[r2SCAN+rVV10] ZnCdSeTe [P3m1, No. 156], uniaxial [1-100] strain of -4.5%, laterally clamped: calculated minimum vertical band gap = 1.040 eV
[LDA] NiCo3Ru [R3m, No. 160]: D(E) averaged from about 0.2 eV below to about 0.2 eV above EF = 1.359 states/eV per atom, spin polarization near the Fermi level = -37.30 %, largest single-site spin moment (m_max) = 1.631 μ_B
[SevenNet-l3i5 (machine-learned potential)] Sc3GaN4 [Pmm2, No. 25]: average volume per atom = 13 Å³ per atom
[HSE] ZnSiN2 [P3m1, No. 156]: calculated bandgap = 1.9 eV
[GFN1-xTB (tight binding)] Ru, (11-20) biaxial strain, ε = -1.2%: average volume per atom = 14 Å³ per atom [observed: unstrained Ru (P63/mmc): volume 13.57 Å³/atom (diffraction)]
[WC] AgRbF3 [Pm-3m, No. 221], initial space group: Pm-3m: calculated bandgap = 0.0 eV
[GGA-PBEsol] CsRb3Se6 [Cm], -4.5% biaxial strain in the (001) plane: hole conductivity effective mass (directional harmonic mean) = 1.338 m_e, total energy per atom referenced to zero strain = 14.89 meV/atom, mean in-plane stress (negative in compression) = -1.571 GPa
[PET-OMat-S (machine-learned potential)] Heusler Ru2MnSi [Fm-3m, No. 225], (001) biaxial strain, ε = +3%: total energy per atom referenced to zero strain = 25.62 meV/atom, mean in-plane stress (negative in compression) = 10.40 GPa